crystal; space group; system; measured; functional; remark; result
Ti3WIrCu5; Amm2; at 2 GPa; -; PBEsol; -; volume 13.3 Å³/atom
Hg2STe; P3m1; +0.5% biaxial strain in the (0001) plane; -; PET-OMat-S (machine-learned potential); -; lowest optical phonon at the zone centre (negative if imaginary) 18.11 cm⁻¹
BAl2Sb2As; P3m1; -; -; PBE+D4; -; volume 23.9 Å³/atom
Hf8C3N3; C2/m; +2% biaxial strain in the (001) plane; -; optB88-vdW; -; density of states within about 0.4 eV of the Fermi level 0.430 states/eV per atom
zincblende indium(III) phosphide; F-43m; -3% biaxial strain in the (001) plane; unstrained InP (sphalerite, F-43m): band gap = 1.35 eV (at Γ); RPBE; -; theoretical smallest direct gap 0.470 eV
Ga2AlPAs2; P3m1; -1.5% biaxial strain in the (11-20) plane; -; HSE06@PBE; -; theoretical band gap 1.72 eV
Sn4S7Te; P3m1; -1.5% biaxial strain in the (0001) plane; -; PBE+D3(BJ); -; "density of states within about 0.4 eV of the Fermi level 0.168 states/eV per atom; energy relative to the unstrained cell 4.629 meV/atom; mean in-plane stress, positive in tension -2.042 GPa"
Al4Te2SeS; P3m1; -1% uniaxial strain along [1-100]; -; PBE+D3(BJ); -; "lattice constant a 3.829 Å; lattice constant c 16.50 Å; density 3.736 g/cm³; mean distance to the nearest neighbour 2.511 Å; shortest distance from Se to its first shell of neighbours 2.478 Å; longest distance from Se to its first shell of neighbours 2.486 Å"
AlBN2; P-6m2; -; -; PBE+D3(BJ); -; volume 12.2 Å³/atom
CdPbO2; P4mm; at 3 GPa; -; GLLB-SC; -; theoretical band gap 2.61 eV
HfZr2CrF12; R-3m; +3.6% biaxial strain in the (0001) plane; -; PBEsol; -; strain normal to the (0001) plane -6.307 %
TaNbSi; P3m1; -; -; PET-OMAD-S (machine-learned potential); -; energy of formation -0.05 eV/atom
WCrS4; P-6m2; on the lattice of WCrSe4; -; PBE; doubtful; density of states within about 0.2 eV of the Fermi level 0.145 states/eV per atom
rutile TiO2; P42/mnm; -; smallest direct gap = 3.2 eV (rutile); r2SCAN; -; theoretical smallest direct gap 2.212 eV
Sr2TiZrO6; P4/mmm; on the lattice of Ca2TiZrO6; -; r2SCAN+rVV10; -; theoretical band gap 2.87 eV
manganese disulfide; Fd-3m; +1.5% uniaxial strain along [111], other dimensions held; -; MACE-MPA-0 (machine-learned potential); -; "energy relative to the unstrained cell 1.197 meV/atom; uniaxial stress, positive in tension 1.329 GPa"
LiCa2Ga; Fm-3m; -; -; MACE-MPA-0 (machine-learned potential); -; "longitudinal speed of sound in a polycrystal 4.586 km/s; transverse speed of sound in a polycrystal 2.845 km/s; elastic Debye temperature 314.6 K"
H2CdGeO4; Pm; -3% biaxial strain in the (001) plane; -; PBEsol; -; "hole mass (harmonic mean over directions) 1.512 m_e; energy relative to the unstrained cell 12.81 meV/atom; mean in-plane stress, positive in tension -7.607 GPa"
aluminum orthophosphate; I-4; -; volume = 12.94 Å³/atom (diffraction); r2SCAN; -; volume 15.4 Å³/atom
HfPtTe4; P2/m; at 1 GPa; -; rVV10; -; density of states within about 0.2 eV of the Fermi level 0.411 states/eV per atom
ZrOHCl; Pmm2; -1.6% biaxial strain in the (001) plane; -; PBE; -; volume 14.0 Å³/atom
Mg2SnSiO6; R3; -3% uniaxial strain along [0001]; -; HSE06@PBE; -; theoretical band gap 5.24 eV
LaPbAlNbO6; I-4m2; -; -; optB86b-vdW; doubtful; density of states within about 0.4 eV of the Fermi level 0.392 states/eV per atom
Ti3Ag; Pm-3m; -1% biaxial strain in the (001) plane; -; PET-OMat-S (machine-learned potential); -; "energy relative to the unstrained cell 1.065 meV/atom; mean in-plane stress, positive in tension -1.060 GPa"
GeSiC2; P3m1; +3.6% biaxial strain in the (11-20) plane; -; PBE; -; lowest optical phonon at the zone centre (negative if imaginary) 203.1 cm⁻¹
wurtzite aluminum nitride; -; +1% uniaxial strain along [1-100]; unstrained AlN (P63mc): static permittivity = 8.8 (298 K); PBEsol; -; static permittivity 8.7
orthorhombic tridymite (silicon dioxide); C2221; +1% biaxial strain in the (001) plane; unstrained SiO2 (C2221): volume = 15.08 Å³/atom (diffraction); Tersoff (force field); -; volume 15.9 Å³/atom
Si6C; R3m; -1.5% uniaxial strain along [11-20]; -; PBEsol; -; "density of states within about 0.4 eV of the Fermi level 0.122 states/eV per atom; energy relative to the unstrained cell 1.531 meV/atom; uniaxial stress, positive in tension -1.931 GPa"
3C-elemental silver; -; -; C44 = 46.1 GPa; PBEsol; -; elastic constant C44 53.11 GPa
MgZnHf2O6; R3; on the lattice of MgZnGe2O6; -; HSE06@PBE; -; theoretical band gap 6.57 eV
InGa5P6; Cm; -; -; HSE06@PBE; -; theoretical band gap 2.22 eV
CoCuSn2; Pnnm; -; -; PBE; -; volume 18.0 Å³/atom